DFT results

| Compound | Space group | System | Method | Remark | Atomic volume [Å^3/atom] | expt. |
|---|---|---|---|---|---|---|
| Ti3Pt3Ge2Si | Imm2 | - | DFT (PBEsol) | - | 17.0 | - |
| ScTi₃Bi₂P₂ | P3m1 | P3m1 order with 26% unlike pairs | PET-OMAD-S (machine-learned potential) | - | 19.0 | - |
| CrV₂MoN₄ | P3m1 | P3m1 order with 4% unlike pairs | DFT (r2SCAN) | - | 8.8 | - |
| Nb₅Ag | Cmmm | -0.8% uniaxial strain along [001] | DFT (PBEsol) | - | 17.3 | - |
| Mg₃Cd₂ZnTe₆ | P-4m2 | +0.5% uniaxial strain along [001] | PET-OMAD-S (machine-learned potential) | - | 32.7 | - |
| Nb₃MoAl₄ | Amm2 | - | DFT (PBEsol) | - | 16.5 | - |
| TaCu₃ | Fm-3m | - | HISS | - | 13.1 | - |
| SnC₂N₂Se₂ | P-1 | at 3 GPa | r2SCAN+rVV10 | - | 18.5 | - |
| TiRu₂Ni | P4/mmm | - | MACE-MPA-0 (machine-learned potential) | - | 13.4 | - |
| CsBiSSe | R3m | +1.6% biaxial strain in the (0001) plane | r2SCAN+SOC | - | 33.3 | - |
| KHg₂Cl₅ | Immm | - | vdW-DF-cx | doubtful: it relaxed to a cell whose proportions differ from the given one's by over 8% | 24.9 | - |
| Y3Pd2Al7 | R-3m | - | PET-MAD-S 1.6 (machine-learned potential) | - | 18.8 | - |
| SrHfO₃ (strontium hafnate) | P6₃mc | at 15 GPa | r2SCAN+rVV10+SOC | - | 13.4 | - |
| Ni₂CuSn | Pmmn | - | DFT (r2SCAN) | - | 13.0 | Ni2CuSn (Fm-3m): volume 13.05 Å³/atom (diffraction) |
| CaSc₂In₄ | I4/mmm | - | DFT (r2SCAN) | - | 24.8 | - |
| Ta₂GaC | P6₃/mmc | at 15 GPa | DFT (PBEsol) | - | 13.1 | - |
| CuRhF₆ | P-3 | - | DFT (PBEsol) | doubtful | 11.7 | - |
| Mo₂NiPt | Pmm2 | at 2 GPa | EAM (force field) | - | 14.6 | - |
| C₂H₆N₁₀S₂ | P-1 | - | r2SCAN+D3(BJ) | - | 10.4 | - |
| Tl₂MnSiTe₄ | I-42m | - | DFT (PBEsol) | - | 29.3 | - |
| wurtz-kesterite Ag₂ZnSiS₄ | - | -1.5% uniaxial strain along [010] | hybrid DFT (HSE06) | - | 21.0 | - |
| CuZnTe2 | P3m1 | - | DFT (PBEsol) | - | 26.0 | - |
| C₈H₄Cl₂N₂ | C2/c | at 2 GPa | rVV10 | - | 10.7 | C8H4Cl2N2 (C2/c) at ambient pressure: volume 12.25 Å³/atom (120 K, diffraction) |
| Rb₂In₂As₂O | C2/m | - | hybrid DFT (HSE06) | - | 28.0 | - |